Benchmark for C3H5N7O7 (Pc)

Volume: calculated: r2SCAN+rVV10 9.59 Å³/atom | experiment: 9.97 Å³/atom (170 K, diffraction)